Calculated properties

crystal	symmetry	theory	calculated energy band gap [eV]	experimental value
Mg4Zn4TeSe5S2	I-42m, #121	r2SCAN meta-GGA	2.27	-
SiO2	Pna21	HSE06 hybrid DFT	7.62	SiO2 (amorphous, fused silica): band gap 8.9 eV
ordered Ge0.125Si0.875N2	R-3, #148	r2SCAN meta-GGA	4.93	-
Ta5C4N	I4/m, #87	r2SCAN meta-GGA	0.00	-
Cu2GaAlO4	P2/m, #10	r2SCAN meta-GGA	1.79	CuAl0.5Ga0.5O2 (alloy, R-3m): band gap 2.84 eV (optical absorption)
ZrAl3	P4/mmm, #123	r2SCAN meta-GGA	0.00	ZrAl3 (tetragonal, I4/mmm): band gap 0 eV (a metal, no gap)
BeZnGa4SnGeP8	P-42m, #111	r2SCAN meta-GGA	1.05	-
Ca3CdHf4O12	R3, #146	r2SCAN meta-GGA	4.72	-
LaY2BiTa2O12	P2/c, #13	r2SCAN meta-GGA	1.98	-
BeGa2SnP4	I-42m, #121	G0W0 with spin-orbit coupling	2.04	-
Zr12O13	Amm2, #38	HSE06 hybrid DFT	0.23	-
magnetoplumbite-type SrGa12O19	-	HSE06 hybrid DFT	3.99	-